First-principles data

Calculations on a neutral tellurium-on-selenium antisite defect (Te_Se) (site 1 of 3) in W₂Se₃Te (space group P6̄m2) (36-atom supercell) with r2SCAN+rVV10 yield an average outward movement of the atoms coordinating the defect site of 0.075 Å and a maximum host-atom displacement of 0.089 Å.

Calculations on the (110) face of Ta₃TiVC₅ (space group I4mm) (6.6-Å-thick slab) with PBEsol yield a density of electronic states g(E) within roughly 0.2 eV on either side of the Fermi level of 0.388 states/eV per atom.

Calculations on Fr₂CuF₅ (space group P4/mmm) with BLYP+U (remark: doubtful: the cell's symmetry or starting geometry may have kept it from a lower structure) yield a density of electronic states g(E) within roughly 0.4 eV on either side of the Fermi level of 0.115 states/eV per atom and a spin polarization around the Fermi energy of -46.17 %.

With PBEsol, we obtain for antimony on the germanium site (Sb_Ge) (site 2 of 3) in TiGe₃O₈ (space group Pmmm) (sublattice concentration 1/9) a ΔE_sub of 1.84 eV.

Experimentally, undoped HfSe2 (1T octahedral layered, P-3m1) has a band gap of 1.13 eV. Calculations on iodine on the selenium site (I_Se) in 1T-hafnium diselenide (space group P3̄m1) (sublattice concentration 1/18) with HSE06+D3(BJ) yield a theoretical widest DOS gap near the Fermi level E_F of 1.204 eV and a theoretical HOMO-LUMO gap of 0.000 eV.

With HSEsol, we obtain for the (010) face of BaCuBiSe₃ (space group P2₁/m) (8.3-Å-thick slab) a conduction band minimum below the vacuum level of 3.12 eV.

Calculations on Ga₂AlP₂Sb (space group Fmmm) with PBEsol yield a density of electronic states g(E) within roughly 0.4 eV on either side of the Fermi level of 0.479 states/eV per atom.

With HSE06, we obtain for Rb substituting for K (12-fold site) in Ruddlesden-Popper K3Zn2F7 (1 in 6) a theoretical widest DOS gap near the Fermi level E_F of 6.549 eV and a theoretical HOMO-LUMO gap of 6.549 eV.